Simulation summary

1. MgPbSSe (P3m1): DFT (LDA) volume 29.9 Å³ per atom
2. FeMnBa₂O₆ (P4/mmm, #123), biaxial ε_∥ = +1%, (001) plane: DFT-PBEsol volume 11.9 Å³ per atom
3. AlFe₂Mn (R3̄m, #166): SevenNet-l3i5+D3(BJ) (machine-learned potential) volume 11.1 Å³ per atom
4. AlGaO₃ (R3̄, #148), biaxial ε_∥ = -1.5%, (0001) plane: MACE-MPA-0 (machine-learned potential) volume 9.2 Å³ per atom
5. HfZrTi2O8 (C2/m): SevenNet-0+D3(BJ) (machine-learned potential) volume 11.7 Å³ per atom
6. Cd4S3Se (C2/m), -1.5% biaxial strain in the (001) plane: DFT-r2SCAN volume 20.7 Å³ per atom
7. RuMoN₂ (Cmc2₁, #36), biaxial ε_∥ = +1%, (001) plane: DFT-PBE volume 10.2 Å³ per atom
8. ordered Cd₀.₅Mg₀.₅ (Pm3̄m, #221): PET-OMat-S (machine-learned potential) volume 21.7 Å³ per atom; vs lab value: Cd0.5Mg0.5 (Pmma): volume 21.31 Å³/atom (diffraction)
9. MoSeTe (R3m, #160), biaxial ε_∥ = -1.2%, (0001) plane: PBE+D3(BJ) volume 21.3 Å³ per atom
10. NiPd (R-3m): PW91 volume 13.3 Å³ per atom
11. In₃P₂As (P3m1, #156), biaxial ε_∥ = -1.5%, (0001) plane: DFT (LDA) volume 25.0 Å³ per atom
12. ordered InSbS₁.₅Se₁.₅ (R3m, #160), under 1 GPa: PBE+D3(BJ) volume 23.7 Å³ per atom
13. ordered PbZr₀.₅Ti₀.₅O₃ (I4/m, #87): DFT-PBEsol volume 12.9 Å³ per atom
14. ordered KTa₀.₅Nb₀.₅O₃ (P4mm, #99): DFT-r2SCAN volume 12.8 Å³ per atom
15. cristobalite-type BPO₄, uniaxially strained by -1.5% along [110]: DFT-r2SCAN volume 10.4 Å³ per atom; vs lab value: unstrained BPO4 (I-4): volume 10.38 Å³/atom (diffraction)
16. ordered TaAs₀.₅P₀.₅ (Imm2, #44): PET-OMat-S (machine-learned potential) volume 16.7 Å³ per atom